{"formula": "C₉H₉N₃O₆", "sg": "P1̄", "xc": "r2SCAN+rVV10", "electron mass (along a) [m_e]": 1.4}
{"formula": "CsMgRuCl₆", "sg": "P312", "xc": "r2SCAN+rVV10 shifted to the HSE06 gap", "refractive index at long wavelengths": 1.75, "electronic permittivity": 3.07, "refractive index at 589 nm": 1.82, "birefringence at long wavelengths": 0.027, "birefringence at 589 nm": 0.078, "onset of direct absorption at 1 per μm [eV]": 2.20}
{"formula": "YbCd2Sb2", "sg": "P-3m1", "xc": "r2SCAN+rVV10", "states at the Fermi level [per eV per atom]": 0.17}
{"formula": "Sc5Ni4Ge4Si2", "sg": "Immm", "xc": "DFT (r2SCAN)", "mean Bader charge (Sc) [e]": 1.55, "mean Bader charge (Ni) [e]": -0.55, "mean Bader charge (Ge) [e]": -0.86, "mean Bader charge (Si) [e]": -1.04}
{"formula": "Hf₂ZnSb", "sg": "P2₁/m", "xc": "DFT (r2SCAN)", "reflectance (450 nm) [%]": 45, "reflectance (550 nm) [%]": 45, "reflectance (633 nm) [%]": 46, "reflectance (650 nm) [%]": 46}
{"formula": "La2NiMnO6", "sg": "Fm-3m", "xc": "r2SCAN+U", "net magnetic moment [μB/atom]": 0.50, "measured": "La2NiMnO6 (P21/c): net moment 0.495 μB/atom (roughly, at 5 K, from the saturation magnetisation, on a polycrystal)"}
{"formula": "Ba₃SbO₆", "sg": "P2₁/c", "xc": "DFT (r2SCAN)", "magnetisation [T]": 0.067, "spin polarisation at Fermi level [%]": -100}
{"formula": "RaNiIO₆", "sg": "P312", "xc": "hybrid DFT (HSE06)", "theoretical band gap [eV]": 2.26}